Calculated properties

Task: estimate the DFT (PBEsol) result for O6 Sb2 Zn1 (C2/m).
Answer: V/N 12 Å3/atom
In experiments on O6 Sb2 Zn1 (P42/mnm), the volume is 11.19 Å³/atom (diffraction).

Task: estimate the MACE-MPA-0+D3(BJ) (machine-learned potential) result for C1 O2 (P4_2/mnm) (remark: doubtful: it relaxed to a cell whose proportions differ from the given one's by over 8%).
Answer: V/N 17 Å3/atom
Measurements on C1 O2 (Pa-3) find a volume of 14.82 Å³/atom (150 K, diffraction).

Q: What does DFT-LDA give for InGaSb2 (P4/mmm) (+2% uniaxial strain along [110])?
A: The V/N is 26 Å3/atom.

Task: estimate the SOGGA result for Fe6BSi2 (P-62m).
Answer: V/N 10 Å3/atom

Task: estimate the DFT (r2SCAN) result for Al2 O5 Pb2 (Immm).
Answer: V/N 21 Å3/atom

Task: estimate the DFT (r2SCAN) result for ZrTa3C2 (C2/m).
Answer: V/N 15 Å3/atom

Task: estimate the DFT (PBEsol) result for Au1 Mn1 Zn6 (P4/mmm) (spins alternating (001) planes).
Answer: V/N 14 Å3/atom

Task: estimate the DFT (PBEsol) result for Ag2 Cr2 O7 (C2/m).
Answer: V/N 14 Å3/atom
In the lab, Ag2 Cr2 O7 (P-1) shows a volume of 13.74 Å³/atom (diffraction).